{"compound": "beta-Ga2O3", "space_group": "C2/m", "system": "(100) surface, 17.9 Å film", "observed": "electron affinity 4 eV (single crystal, (100) face, photoemission spectroscopy)", "method": "PBEsol", "electron affinity [eV]": 4.9}
{"compound": "ordered In0.5Ga0.5P0.5As0.5", "system": "(11-20) slab, ca. 8 Å thick, in the ordered crystal's own setting, outermost As sites occupied by Sb", "method": "PBE", "electron affinity [eV]": 3.7}
{"compound": "C2SiZr", "space_group": "R3m", "system": "B_C (next to 1 Si), biaxially strained by +3.6% in the ordered crystal's own (0001) plane, 1 out of 14", "method": "PBE", "net spin moment of the cell [μB]": 1, "largest spin moment on one atom [μB]": 0.203}
{"compound": "γ-indium(II) selenide", "space_group": "R3m", "system": "2D slab, 2 layers thick", "observed": "bulk InSe (rhombohedral, R3m): smallest direct gap 1.35 eV", "method": "LDA", "calculated smallest direct gap [eV]": 1.100}
{"compound": "Be5O6Zn", "space_group": "Cm", "system": "neutral V_Be (site 5 of 5), 36-atom supercell", "method": "LDA", "mean outward shift of the defect site's first shell of neighbours [Å]": 0.244, "largest shift of a host atom [Å]": 0.254}
{"compound": "Hf2ZrC3", "space_group": "P-3m1", "method": "PBE", "lattice constant a [Å]": 3.301, "lattice constant c [Å]": 8.085, "density [g/cm³]": 10.54, "mean distance to the nearest neighbour [Å]": 2.330, "shortest distance between two atoms [Å]": 2.325}
{"compound": "BiBr6In", "system": "2D slab", "method": "PBEsol", "calculated band gap [eV]": 2.9}
{"compound": "As2GaIn2Sb", "space_group": "P3m1", "system": "Sn_As (next to 3 Ga and 1 In), 1/8 substitution", "method": "LDA", "substitution energy [eV]": 0.5}
{"compound": "ordered GeSb2Se1.5Te2.5", "space_group": "Cm", "method": "rev-vdW-DF2", "lattice constant a [Å]": 27.07, "lattice constant b [Å]": 4.193, "lattice constant c [Å]": 7.229, "density [g/cm³]": 6.123, "mean distance to the nearest neighbour [Å]": 2.888, "β of the conventional cell [°]": 94.72}
{"compound": "hexagonal niobium disilicide", "system": "(0001) face, 13.2 Å thick", "method": "PBE", "mean distance to the nearest neighbour [Å]": 2.584, "distance between the film's outermost nuclei [Å]": 11.09, "shortest distance between two atoms [Å]": 2.556}
{"compound": "zinc-blende CuCl", "space_group": "F-43m", "system": "(110) surface, 3.8 Å film", "method": "r²SCAN", "mean distance to the nearest neighbour [Å]": 2.221, "distance between the film's outermost nuclei [Å]": 2.183, "shortest distance between two atoms [Å]": 2.221}
{"compound": "ordered Mg0.2Zn0.8O", "space_group": "Cm", "system": "neutral V_Zn (site 3 of 4), 30-atom supercell", "observed": "Mg0.2Zn0.8O (wurtzite, P63mc): band gap 3.58 eV (film, 300 K, UV-Vis transmittance and reflectance)", "method": "PBEsol", "calculated widest gap near the Fermi level [eV]": 1.306, "calculated gap between filled and empty levels [eV]": 0.000}